NiCo2O4 (Fd-3m): calculated and measured properties

Lattice constant a: calculated: DFT (r2SCAN) 8.019 Å; DFT-PBEsol 7.97 Å | expt.: 8.121 Å (spinel); 8.13 Å (powder XRD)
Net moment: calculated: DFT-PBE 0.286 μB/atom; DFT-PBEsol 0.286 μB/atom; DFT (r2SCAN) 0.286 μB/atom; MS2 0.286 μB/atom | expt.: 0.179 μB (saturation moment per atom, spinel); 0.214 μB (saturation moment per atom, spinel)
Density: calculated: DFT-PBEsol 6.313 g/cm³; DFT (r2SCAN) 6.198 g/cm³ | expt.: 6.015 g/cm³ (spinel, X-ray density)